Computed values

Crystal  Space group  Case  observed  Method  Remark  Result
Fe-Co-Ni compound Fe$_3$Co$_3$Ni  R3m  (11$\bar{2}$0) face, 4.9 Å film  -  r²SCAN  -  N(E) within ~0.2 eV of E$_F$ 0.746 states/eV per atom; spin polarisation in the vicinity of the Fermi level -59.14 %; largest local magnetic moment (spin contribution) 3.229 Bohr magnetons
NiCo2Pd  P3m1  -  -  r²SCAN  -  computed VBM–CBM gap 0.00 eV
Cr-Pt compound CrPt  P4/mmm  (101) face, 13.0 Å film  -  PBEsol+DMFT  not the ground state  largest screened d-shell local moment in the paramagnetic phase 3.849 Bohr magnetons; largest instantaneous d-electron local moment 4.024 Bohr magnetons
M-fergusonite NbLuO$_4$  -  -  -  HSE06  -  formation energy per atom -3.32 eV per atom
covellite CuS  P63/mmc  P substituting for S (4-fold site), 5.56% P  -  mBEEF  -  N(E) within ~0.4 eV of E$_F$ 0.332 states/eV per atom
ZrHf$_4$Se$_8$Te$_2$  P3m1  neutral Te$_\text{Se}$ (site 3 of 8), 45-atom cell, from the pure elements  -  r2SCAN+D3(BJ)  -  E$_f$ 0.85 eV
Pb2CoTeO6  C2/m  -  Pb2CoTeO6 (P21/c): ordered moment = 2.43 μB (for Co, at 5 K, by neutron diffraction, on a powder)  r2SCAN+rVV10  -  largest local magnetic moment (spin contribution) 2.629 Bohr magnetons
Hf-Ta-Fe compound Hf$_3$TaFe$_4$  P4/mmm  -  -  r2SCAN+rVV10  -  net spin moment 0.15 μB/atom
LaAgSeTe  R-3m  (11-20) surface, 7.1 Å film  -  HISS  -  E$_{vac}$ − E$_{VBM}$ 5.13 eV
magnesium gallium oxide (MgGa$_5$O$_8$)  F$\bar{4}$3m  -  -  vdW-DF3-opt1  -  computed VBM–CBM gap 0.00 eV
In$_3$Se$_2$S$_2$  C2/m  (010) face, 7.7 Å film  -  HSE06  -  EA 3.64 eV
Mo-Pd compound MoPd$_4$  R$\bar{3}$m  (10$\bar{1}$1) face, 9.5 Å film  -  r²SCAN  -  computed VBM–CBM gap 0.00 eV
Mg4LaIr2  P42/mnm  -  -  r²SCAN  -  a-axis lattice constant 8.360 Å; lattice constant c 4.066 Å; density 7.253 g/cc; mean nearest-neighbour (NN) spacing 2.743 Å; separation of the closest pair of atoms 2.693 Å
V-Pt-Ni compound V$_6$PtNi  Pm$\bar{3}$  -  -  r²SCAN  -  N(E) within ~0.4 eV of E$_F$ 1.185 states/eV per atom
hafnium titanium oxide (HfTi$_3$O$_8$)  Cm  neutral V$_\text{Ti}$ (site 1 of 3), 36-atom cell  -  r²SCAN  -  average outward displacement of the defect's nearest neighbors 0.085 Å; max. displacement of host atoms 0.458 Å
niobium platinum germanide (NbPtGe)  Pnma  (010) face, 3.9 Å film  -  PBEsol  -  work function φ 4.50 eV